Calculated properties

RPBE//rev-vdW-DF2 predicts that monoclinic Rh₂Al₉ intermetallic (P2₁/c) has a heat of formation of -0.49 eV/atom.

r²SCAN+rVV10//rev-vdW-DF2 gives tetragonal vanadium phosphide V₃P (P4₂/n) (remark: not checked against measurements) a heat of formation (from solid V and black phosphorus) of -0.75 eV/atom.

RPBE on rescaled r²SCAN geometries gives NbC (Fm-3m) a heat of formation of -0.61 eV/atom. When it is measured, the formation enthalpy is -33.7 kcal/mol (cubic face-centered).

RPBE//rev-vdW-DF2 predicts that Ta3B4 (Immm) (remark: not checked against measurements) has a heat of formation of -0.76 eV/atom.

RPBE//rev-vdW-DF2 gives cubic hafnium boride HfB₁₂ (Fm3̄m) (remark: not checked against measurements) a heat of formation of -0.18 eV/atom.

rev-vdW-DF2 predicts that orthorhombic cobalt phosphide CoP (Pnma) (remark: not checked against measurements) has a heat of formation (from solid Co and black phosphorus) of -0.61 eV/atom.

rev-vdW-DF2 predicts that monoclinic platinum fluoride PtF₅ (P2₁/c) (remark: not checked against measurements; open d shells are described poorly without a U) has a heat of formation of -1.22 eV/atom.

r²SCAN+rVV10//rev-vdW-DF2 gives tetragonal WSi2 (I4/mmm) a heat of formation of -0.33 eV/atom. In experiments on WSi2 (I4/mmm), the formation enthalpy is -22.168 kcal/mol (298 K).

r²SCAN+rVV10//rev-vdW-DF2 gives ZrBr (R-3m) (remark: not checked against measurements) a heat of formation (from solid Zr and Br₂ gas) of -1.35 eV/atom.

DFT-r2SCAN gives CoAl (Pm-3m) (remark: run without spin, though r2SCAN would give the crystal moments) a heat of formation of -0.57 eV/atom. Experiment gives CoAl (Pm-3m) a formation enthalpy of -108 kJ/mol, or -0.561 eV per atom (give or take 0.03, by calorimetry, though another measurement gave -0.694 eV).

optB88-vdW//rev-vdW-DF2 predicts that C14 Al₂Hf has a heat of formation of -0.43 eV/atom.

rev-vdW-DF2 predicts that tetragonal cobalt fluoride CoF₂ (P4₂/mnm) (remark: not checked against measurements; open d shells are described poorly without a U) has a heat of formation of -1.78 eV/atom. When CoF2 (P42/mnm) is measured, the formation enthalpy is -2.27 eV/atom (298 K).

r²SCAN+rVV10//rev-vdW-DF2 gives monoclinic cobalt iodide CoI₂ (C2/m) (remark: not checked against measurements; open d shells are described poorly without a U) a heat of formation (from solid Co and I₂ gas) of -0.47 eV/atom.

RPBE//rev-vdW-DF2 gives orthorhombic Ru₂Si₃ a heat of formation of -0.60 eV/atom.

optB88-vdW//rev-vdW-DF2 predicts that cubic niobium fluoride Nb₂F₅ (Im3̄m) (remark: not checked against measurements; has imaginary modes; open d shells are described poorly without a U) has a heat of formation of -2.94 eV/atom.

optB88-vdW//rev-vdW-DF2 in VASP gives MnP-type PtSi a heat of formation of -0.59 eV/atom. When it is measured, the formation enthalpy is -120 kJ/mol (298.15 K).

RPBE//rev-vdW-DF2 gives cubic scandium boride ScB₁₂ (Fm3̄m) (remark: not checked against measurements) a heat of formation of -0.21 eV/atom.

optB88-vdW//rev-vdW-DF2 gives α-B₂O₃ (P3₁21) (remark: not checked against measurements; has imaginary modes) a heat of formation (from α-boron and O₂ gas) of -2.56 eV/atom.

RPBE//rev-vdW-DF2 predicts that B2 AlRh has a heat of formation of -1.06 eV/atom. Measurements on it find a formation enthalpy of -212.7 kJ/mol (powder, direct synthesis calorimetry).

RPBE//rev-vdW-DF2 predicts that orthorhombic zirconium phosphide Zr₂P (Cmmm) (remark: not checked against measurements) has a heat of formation (from solid Zr and black phosphorus) of -1.09 eV/atom.

r²SCAN+rVV10//rev-vdW-DF2 predicts that monoclinic Ru₄Al₁₃ intermetallic (C2/m) has a heat of formation of -0.56 eV/atom.

PBEsol on r²SCAN geometries predicts that MoC (P-6m2) has a heat of formation (against diamond) of -0.23 eV/atom.

optB88-vdW//rev-vdW-DF2 gives tetragonal titanium phosphide Ti₃P (P4₂/n) (remark: not checked against measurements) a heat of formation (from solid Ti and black phosphorus) of -0.86 eV/atom.

rev-vdW-DF2 predicts that MoO2Br2 (Cc) (remark: not checked against measurements; has imaginary modes) has a heat of formation (from solid Mo and O₂ gas and Br₂ gas) of -1.49 eV/atom.

rev-vdW-DF2 gives monoclinic tantalum oxide Ta₂O₅ (C2/m) (remark: not checked against measurements; has imaginary modes) a heat of formation of -2.96 eV/atom. In experiments on Ta2O5 (phase not stated), the formation enthalpy is -2099.6 kJ/mol.

RPBE//rev-vdW-DF2 gives Sc5Si3 (P63/mcm) a heat of formation of -0.75 eV/atom. When Sc5Si3 (P63/mcm) is measured, the formation enthalpy is -719.1 kJ/mol (solute-solvent drop calorimetry at 1473 K).

optB88-vdW//rev-vdW-DF2 predicts that orthorhombic RuAl₆ intermetallic (Cmcm) (remark: has imaginary modes) has a heat of formation of -0.33 eV/atom.

r²SCAN+rVV10//rev-vdW-DF2 gives rhombohedral palladium phosphide Pd₁₅P₂ (R3̄) (remark: not checked against measurements; counts from a falsely ferromagnetic state of an element) a heat of formation (from solid Pd and black phosphorus) of -0.27 eV/atom.

rev-vdW-DF2 predicts that CrB-type BV (remark: not checked against measurements) has a heat of formation of -0.86 eV/atom. In the lab, it shows a formation enthalpy of -33.1 kcal/mol (298 K).

RPBE//rev-vdW-DF2 predicts that cubic V₃Al intermetallic (Pm3̄n) (remark: has imaginary modes) has a heat of formation of -0.14 eV/atom.

optB88-vdW//rev-vdW-DF2 gives orthorhombic vanadium silicide V₆Si₅ (Ibam) a heat of formation of -0.44 eV/atom. Experimentally, it has a formation enthalpy of -542 kJ/mol, or -0.511 eV/atom (298 K, Knudsen effusion mass spectrometry).

RPBE//rev-vdW-DF2 gives cubic MoAl₁₂ intermetallic (Im3̄) a heat of formation of -0.11 eV/atom.